First-principles data

DFT (PBE) gives HfTi3Si4 [Pmn21] (Pmn21 order with 20% unlike pairs) a calculated band gap of 0.00 eV.

DFT (PBEsol) gives copper bromide (Cu₂Br₃) [R3̄c] a density of 5.862 g/cm³, a mean distance to the nearest neighbour of 2.558 Å, a lattice constant a of 6.409 Å, a lattice constant c of 17.52 Å and a mean distance from the Cu site to its 6 nearest neighbours of 2.576 Å.

DFT (PBE) predicts that Si₃C₂Ge [P3m1] has a volume of 13.2 Å³/atom.

MACE-MPA-0 (machine-learned potential) gives AlBiSc2O6 [R32] a bulk modulus of 135 GPa.

EAM (force field) predicts that the Co-Ni-Cu compound Co₂Ni₂Cu [R3̄m] (+3% biaxial strain parallel to (0001)) has an energy relative to the unstrained cell of 18.84 meV/atom and a mean in-plane stress, positive in tension of 8.198 GPa.

SevenNet-l3i5 (machine-learned potential) gives tin nitride (Sn₃N₄) [P31c] (+2.4% [11̄00] uniaxial strain) an energy relative to the unstrained cell of 3.675 meV/atom and a uniaxial stress, positive in tension of 2.864 GPa.

HSE06@PBE predicts that indium gallium selenide (InGaSe₂) [R3m] has a calculated smallest direct gap of 0.781 eV.

r2SCAN meta-GGA predicts that barium nickel germanide (Ba₂Ni₅Ge₄) [C2/m] has a volume of 19.1 Å³/atom.

CHGNet 0.3.0 (machine-learned potential) predicts that a nanosheet of Ge₂SSe (remark: doubtful: it relaxed to a cell whose proportions differ from the given one's by over 8%) has a lowest optical phonon at the zone centre (negative if imaginary) of 61.24 cm⁻¹.

r2SCAN meta-GGA predicts that ScPb2TaO6 [Pmm2] has a formation energy of -2.61 eV/atom.

optB86b-vdW predicts that zinc-blende SiGe (+1% [111] uniaxial strain) has a volume of 21.7 Å³/atom.

rev-vdW-DF2 gives PbGeSSe [Amm2] a volume of 24.3 Å³/atom.

DFT (PBEsol) predicts that tungsten molybdenum silicide (W₂MoSi₆) [C222] (+2.4% biaxial strain parallel to (100)) (remark: without LO-TO splitting) has a highest zone-center phonon frequency of 402 cm-1.

LDA (VWN) predicts that tantalum tungsten oxide (TaWO₄) [Cmmm] has a calculated band gap of 0.00 eV.

PET-MAD-S 1.6+D3(BJ) (machine-learned potential) predicts that indium gallium arsenide (InGaAs₂) [Cm] (44% unlike-species pairs, Cm ordering) has a formation energy of -0.38 eV/atom.

PBE+D3(BJ) gives Bi2Pd [I4/mmm] (+2.4% biaxial strain in the (001) plane) a lattice constant a of 3.455 Å, a lattice constant c of 12.33 Å, a density of 11.83 g/cm³, a mean distance to the nearest neighbour of 2.984 Å, a shortest distance from Pd to its first shell of neighbours of 2.984 Å and a longest distance from Pd to its first shell of neighbours of 2.984 Å. In experiments on unstrained Bi2Pd (I4/mmm), a = 3.362, c = 12.983 Å (diffraction). In experiments on unstrained Bi2Pd (β, I4/mmm), the density is 11.87 g/cm³ (X-ray density).

vdW-DF2 gives Mo₂Se₃Te [Imm2] (+1.5% biaxial strain parallel to (010)) a calculated band gap of 0.52 eV. Experimentally, Mo2Se3Te (alloy, P63/mmc) has an optical gap of 1.42 eV (1 layer, photoluminescence peak).

DFT (PBEsol) predicts that WN [P63/mmc] has a density of states within about 0.2 eV of the Fermi level of 0.315 states/eV per atom.

DFT (PBE) gives lanthanum lead tantalum oxide (LaPb₂TaO₆) [R3] (64% unlike-species pairs, R3 ordering) a density of 8.527 g/cm³ and a mean distance to the nearest neighbour of 2.151 Å.

HSEsol gives HfZr2TiSe8 [Amm2] a calculated smallest direct gap of 1.246 eV.

EAM (force field) predicts that the Ta-Mo compound Ta₂Mo [P3̄m1] has a volume of 17.1 Å³/atom.

DFT (PBEsol) predicts that the W-Ga compound WGa₄ [Immm] has a density of 9.007 g/cm³, a mean distance to the nearest neighbour of 2.455 Å, a lattice constant b of 5.870 Å, a lattice constant c of 7.388 Å and a mean distance from the W site to its 12 nearest neighbours of 2.826 Å.

r2SCAN+rVV10 predicts that hexagonal diamond Si [P63/mmc] has an energy relative to the Ia-3 structure of -159.1 meV/atom.

DFT (PBE) gives titanium niobium nitride (TiNbN₂) [P4/mmm] (-1.5% biaxial strain parallel to (001)) a volume of 10.0 Å³/atom.

GFN1-xTB (tight binding) gives Ge₅Si₃ [P3m1] (under an applied pressure of 4 GPa) (remark: doubtful: the gap is so narrow that the bands may be crossed or inverted) a calculated smallest direct gap of 0.510 eV.

SevenNet-l3i5 (machine-learned potential) gives CdSnH₃F₃ [Pmmm] a formation energy of -0.91 eV/atom.

PBEsol+D3(BJ) gives TeF₄ [P2₁2₁2₁] a mean electron effective mass of 1.16 m_e.

HSE06@PBE gives beta-Si₃N₄ (applied [112̄0]–[11̄00] shear of +4.5%) a calculated band gap of 5.76 eV. When unstrained Si3N4 (amorphous) is measured, the band gap is 5.0 eV (stoichiometric).

DFT (PBEsol) gives Pd₂GeSi [P2₁] (+3% equibiaxial strain in (100), other strain components zero) a mean distance to the nearest neighbour of 2.515 Å, a shortest distance from Pd to its first shell of neighbours of 2.478 Å and a longest distance from Pd to its first shell of neighbours of 3.365 Å.

rev-vdW-DF2 predicts that Sn₂TeSe [P4/mmm] has a calculated band gap of 0.00 eV.

PET-OMat-S (machine-learned potential) gives Y4CdAs4S [R3m] a bulk modulus of 45 GPa.

DFT (PBEsol) gives SnGe2N4 [Imma] a lowest optical phonon at the zone centre (negative if imaginary) of 103.6 cm⁻¹.